Computed values

Q: What does r²SCAN give for NiCu₃Mn₂O₆ [C2/m]?
A: The computed lowest unoccupied minus highest occupied band energy on the Brillouin-zone sampling grid (can exceed the band gap, 0 if smaller than 0.1 eV) is 0.00 eV.

Q: What does PBEsol give for B2 MgRh?
A: The average volume per atom is 14.8 A^3/atom.
As measured, MgRh (Pm-3m) has a volume of 14.88 Å³/atom (diffraction).

Task: estimate the PBEsol result for hcp Nb.
Answer: average volume per atom 18.0 A^3/atom
As measured, Nb (Im-3m) has a volume of 18.07 Å³/atom (diffraction).

Task: estimate the revPBE result for a sheet of Mo2Se3S (remark: doubtful).
Answer: ionization potential 5.52 eV

Task: estimate the BLYP result for AgTh₂ [I4/mcm] (remark: doubtful).
Answer: D(E) averaged from about 0.2 eV below to about 0.2 eV above EF 1.313 states/eV per atom

Q: What does PBEsol give for B2 MoW [Pm3̄m]?
A: The average volume per atom is 15.5 A^3/atom.

Task: estimate the PET-OMat-S (machine-learned potential) result for TiZr₂HfO₈ [I4̄] ([001] axis strained uniaxially by +3%).
Answer: average volume per atom 11.5 A^3/atom

Task: estimate the LDA result for AlIn3As4 [P-43m] (on the lattice of AlGa3As4).
Answer: computed energy band gap 1.23 eV